| Compound | Space group | System | Theory | Computed energy gap [eV] | experiment |
|---|---|---|---|---|---|
| BiSF | P63mc | on the lattice of BiSeF | HSE06+D3(BJ) | 2.33 | - |
| B2CaSe6Y | No. 148 | - | DFT (PBEsol) | 0.00 | - |
| 3R-Se2Ta | No. 160 | pressurized to 2 GPa | HSE06+D3(BJ) | 0.00 | Se2Ta (R3m) at ambient pressure: band gap = 0 eV (a metal, no gap) |
| InS (indium sulfide) | No. 58 | strained +4.5% in shear between [010] and [001] | hybrid DFT (HSE06) | 2.21 | unstrained InS (orthorhombic, Pnnm): band gap = 1.9 eV |